Simulation summary

Nb2Fe3Ni (R-3m), spins up-up-down
functional: PBEsol+SOC
net magnetic moment μ: 0.05 μB/atom

Sc3Cu2Ag3 (P-62m)
functional: SevenNet-l3i5 (machine-learned potential)
Voigt–Reuss–Hill shear modulus: 25.45 GPa
aggregate Young's modulus Y (VRH): 69.04 GPa
C11: 120.2 GPa
C12: 69.67 GPa
C13: 61.54 GPa
C33: 99.52 GPa

LaPdAl (C2/m)
functional: AM05
remark: doubtful: it includes the strain energy of another functional's geometry
ΔEf: -0.68 eV per atom

Ir2PtNi (P4/mmm)
functional: PBEsol
remark: without LO-TO splitting
highest-frequency Γ mode without LO–TO splitting: 263 1/cm

Pb3SnHg2Te6 (P3m1)
functional: PBEsol
cell volume per atom: 30.8 Å^3/atom

In4Ga2P3As3 (P3m1)
functional: r2SCAN
CBM effective mass: 0.05 m_0

C12H10O2 (P21/c)
functional: r2SCAN+D4
cell volume per atom: 9.9 Å^3/atom
lab value: volume 10.25 Å³/atom (150 K, diffraction)

RbSr2BiO5 (Immm)
functional: PBEsol
ΔEf: -2.02 eV per atom

ZnTe (R3m)
functional: M05
computed Eg (direct): 2.972 eV
lab value: ZnTe (F-43m): band gap 2.26 eV

WInO4 (P-3m1)
functional: HSE06
computed Eg (direct): 5.232 eV

AuAlSnSe4 (I-4)
functional: r2SCAN
cell volume per atom: 26.6 Å^3/atom

CsCl-type TiCo
functional: r2SCAN+SOC
DOS within ~0.2 eV of EF: 0.607 states/eV per atom
maximum atom-resolved spin moment: 1.374 μ_B
maximum on-site orbital magnetic moment (absolute value): 0.039 μ_B